Simulation summary

TiMoS2Te2 (space group P-6m2, #187) (+2.25% biaxial strain in the (0001) plane) was studied in DFT-LDA (remark: doubtful: the smearing may have much effect on the result), where its magnetization M equals 0.00 Bohr magnetons per atom.
RbPaF6 (space group Cmme) (at 7.5 GPa) was studied in rVV10, where its volume equals 15.0 A^3/atom. Experimentally, RbPaF6 (Cmme) at ambient pressure has a volume of 17.73 Å³/atom (diffraction).
Within LAK, Cs3SnSb3 (space group Cm, #8) (remark: doubtful: it includes the strain energy of another functional's geometry) is found to have a ΔHf of -0.48 eV per atom.
Within DFT (PBEsol), LaScOS2 (space group P4/nmm, #129) is found to have a cell length a of 3.852 Å, a unit cell dimension c of 13.22 Å, a volumetric mass density of 4.470 g/cm³ and an avg. NN distance rNN of 2.392 Å.
Within DFT (r2SCAN), CuCo (space group Pmma, #51) is found to have a volume of 11.2 A^3/atom.
Co4Si (space group I4/m, #87) (spins 120° spiral) was studied in WC, where its magnetization M equals 0.00 Bohr magnetons per atom.
Within DFT (r2SCAN), BaLaTi2N5 (space group P4/mmm, #123) (+0.5% uniaxial strain along [001]) is found to have a volume of 14.3 A^3/atom.
Within DFT (PBEsol), Mg6MnO8 (space group Fm-3m) is found to have a magnetization M of 0.20 Bohr magnetons per atom.
Within SCAN, CuGePS (space group R3m) (+4.5% shear strain between [0001] and [1-100]) is found to have an electronic density of states near the Fermi level (within about 0.2 eV) of 0.046 states/eV per atom.
Within DFT (r2SCAN), TaSbRh6 (space group P4/mmm, #123) (-2.4% uniaxial strain along [110]) is found to have a volume of 14.6 A^3/atom.
Within SevenNet-0 (machine-learned potential), Co8RhIr (space group P3m1) is found to have a bulk modulus B0 of 234 GPa.
Within B1WC, K2NiF4-type Ca2GeO4 (space group I4/mmm, #139) (+1.5% biaxial strain in the (001) plane, other dimensions held) is found to have a theoretical energy band gap of 4.52 eV.
AlAs2GaN4 (space group I-4) was studied in revTPSS, where its theoretical energy band gap equals 0.00 eV.
Within DFT (PBEsol), Pt is found to have a volume of 15.0 A^3/atom. Experimentally, it has a volume of 15.08 Å³/atom (diffraction).
Within DFT (r2SCAN), MgScSi6 (space group P4/mmm, #123) is found to have a volumetric mass density of 3.175 g/cm³, an avg. NN distance rNN of 2.734 Å, a cell length a of 5.609 Å, a unit cell dimension c of 3.952 Å and a mean bond length between the Si site and its 12 nearest neighbours of 2.802 Å.
Within PET-OMAD-S (machine-learned potential), ZrTa3Ga2 (space group Fmm2, #42) (remark: without LO-TO splitting) is found to have an ω_max(Γ) of 282 cm^-1.
CdHgSTe (space group P3m1, #156) (+0.5% biaxial strain in the (11-20) plane) was studied in DFT (r2SCAN), where its strain-induced change in total energy equals 0.229 meV atom⁻¹ and its avg. in-plane stress (+ = tension) equals 0.326 GPa.
CdZn5Se4Te2 (space group P31m, #157) was studied in hybrid DFT (HSE06), where its theoretical minimum direct band gap equals 1.873 eV.
Within PET-OMat-S (machine-learned potential), PtPdV6Si4 (space group Pm, #6) (-3% uniaxial strain along [010]) is found to have a volume of 13.6 A^3/atom.
Within PET-OMAD-S (machine-learned potential), Cd3SeTe2 (space group I4/mmm) is found to have a volume of 25.6 A^3/atom.
Be2CuAlTe4 (space group I-42m, #121) was studied in SevenNet-l3i5 (machine-learned potential) (remark: without LO-TO splitting), where its ω_max(Γ) equals 431 cm^-1.
NbVB6 (space group Cm, #8) was studied in MACE-MPA-0 (machine-learned potential), where its modulus of rigidity (Hill average) equals 182.8 GPa, its Hill Young's modulus EH equals 448.0 GPa, its Poisson's ratio from the Hill-averaged bulk and shear moduli equals 0.225, its isotropic aggregate VP equals 10.10 km/s, its speed of sound (shear waves, polycrystal) equals 6.016 km/s and its Debye temperature from elastic constants equals 968.7 K.
Sc5Ag4Zn (space group P4/mmm, #123) (-4.5% uniaxial strain along [110]) was studied in DFT (PBEsol), where its volume equals 18.8 A^3/atom.
Within DFT (PBEsol), Ir4Fe (space group R-3m, #166) (remark: doubtful: two programs disagree under PBEsol) is found to have an electronic density of states near the Fermi level (within about 0.2 eV) of 1.017 states/eV per atom and a largest atomic spin magnetic moment of 2.386 Bohr magnetons.